Calculated properties

At the HISS level, rhombohedral NaLuSb₂O₆ (space group No. 146) shows a calculated smallest valence-to-conduction band gap at the same k-point of 3.811 eV.
At the PBEsol level, triclinic AgTlSnCl₅F (space group No. 1) shows a cell volume per atom of 27.0 Å^3/atom.
At the vdW-DF2 level, tetragonal Ba₃Sc₂S₆ (space group No. 139) shows a cell volume per atom of 29.7 Å^3/atom.
According to LDA, Ta2SiGe3 (space group Cm) (on the lattice of Mo2SiGe3) has a calculated bandgap energy of 0.00 eV. Experiment gives unstrained TaGe1.5Si0.5 (alloy) a band gap of 0 eV (metallic, no gap).
At the r²SCAN level, Sc2GeN (space group P63/mmc) shows a formation energy of -1.46 eV per atom.
At the PBEsol level, Sc4TiO4 (space group I4/m) shows a ρ(300 K) of 59.5 uOhm cm.
According to SCAN0, tetragonal MgBeGe₂P₄ (space group No. 82) has a calculated bandgap energy of 2.75 eV.
According to LAK, trigonal RuCo₃Ni₂ (space group No. 156) has a net magnetic moment μ of 1.30 μB per atom.
At the HSE06 level, tetragonal K₂PdH₂ (space group No. 139) shows a calculated bandgap energy of 1.49 eV.
According to r²SCAN, trigonal MgPb₃Sn₂Se₆ (space group No. 156) (sheared by +3.6% between the [112̄0] and [11̄00] axes) (remark: doubtful: the cell's symmetry or starting geometry may have kept it from a lower structure) has a distance from magnesium to the furthest atom in its first coordination sphere of 2.938 angstrom.
At the r2SCAN+D3(BJ)-ATM level, hexagonal LuCuO₂ (space group No. 194) (biaxially strained by -1.5% in the (101̄0) plane) shows a calculated smallest valence-to-conduction band gap at the same k-point of 3.001 eV.
At the r²SCAN level, HP3-silicon disulfide shows a cell volume per atom of 22.4 Å^3/atom. Experimentally, it has a volume of 21.34 Å³/atom (diffraction).
At the sX-LDA level, orthorhombic AlBNAs (space group No. 38) shows a calculated bandgap energy of 1.92 eV.
According to PBEsol, tetragonal Cs₂Mg₂AsSb (space group No. 99) has a bulk modulus B_0 of 20 GPa.
At the r²SCAN level, cubic RuPt (space group No. 221) (at the lattice parameters of RuAl) shows a mean distance to the closest neighbouring atom of 2.583 angstrom and a mean bond length between the Pt site and its 8 nearest neighbours of 2.583 angstrom.
According to BEEF-vdW, monoclinic Nb₆Cr (space group No. 12) has an electronic DOS in a window of about ±0.2 eV centered on the Fermi energy of 1.338 states/eV per atom.
At the PET-OMat-S (machine-learned potential) level, tetragonal TiSiC₂ (space group No. 115) (remark: without LO-TO splitting) shows a highest-frequency Γ mode without LO–TO splitting of 731 cm-1.
According to r²SCAN, monoclinic Mg₆NbV₂Pb₃ (space group No. 12) (remark: without LO-TO splitting) has a highest-frequency Γ mode without LO–TO splitting of 277 cm-1.
At the r2SCAN+SOC level, tetragonal W₃Ge (space group No. 123) (at the lattice parameters of V₃Ge) shows an electronic DOS in a window of about ±0.2 eV centered on the Fermi energy of 0.575 states/eV per atom and an average band velocity magnitude at E_F of 5.506 10⁵ m/s.
At the r²SCAN level, Ti2TaCu3 (space group Pmmm) shows a formation energy of 0.02 eV per atom.
At the HSE06 level, rhombohedral Na₂CaPbBr₆ (space group No. 146) shows a formation energy of -1.69 eV per atom.
At the HSE06 level, cubic BAs (space group F-43m) (+1.6% uniaxial strain along [110]) shows a cell volume per atom of 13.7 Å^3/atom. As measured, unstrained BAs (F-43m) has a volume of 13.63 Å³/atom (diffraction).
At the MN12-L level, trigonal W₂TaSi₂C₅ (space group No. 156) shows an electronic DOS in a window of about ±0.2 eV centered on the Fermi energy of 0.272 states/eV per atom.
According to HSE03, orthorhombic ordered Sn₀.₅Ge₂.₅Pb (space group No. 35) has a calculated bandgap energy of 0.00 eV.
According to PET-OMat-S (machine-learned potential), orthorhombic ordered In₀.₂Al₀.₈P (space group No. 44) has a formation energy of -0.54 eV per atom.
At the MACE-MPA-0 (machine-learned potential) level, tetragonal Hf₃ScAg₄ (space group No. 107) shows a bulk modulus B_0 of 112 GPa.
According to r2SCAN+rVV10, SrCaMgPAs (space group Cmc21) (remark: doubtful: it includes the strain energy of another functional's geometry) has a formation energy of -1.28 eV per atom.
At the rev-vdW-DF2 level, Ca2AsPS6 (space group R3) (+0.5% biaxial strain in the (0001) plane) shows a calculated bandgap energy of 2.40 eV.
According to rVV10, tetragonal Ta₂SiP (space group No. 99) (at the lattice parameters of W₂SiP) has an electronic DOS in a window of about ±0.2 eV centered on the Fermi energy of 0.462 states/eV per atom and an average band velocity magnitude at E_F of 4.317 10⁵ m/s.
At the PBEsol level, Cd3Hg2S4Te (space group Imm2) (-1.5% biaxial strain in the (100) plane) shows a cell volume per atom of 26.3 Å^3/atom.
At the LDA (VWN) level, trigonal Pt₅S₃Se₅Te₂ (space group No. 156) (pressurized to 4 GPa) shows an electronic DOS in a window of about ±0.4 eV centered on the Fermi energy of 0.303 states/eV per atom.
According to N12, rhombohedral In₆BAs₇ (space group No. 160) has a formation energy of 0.01 eV per atom.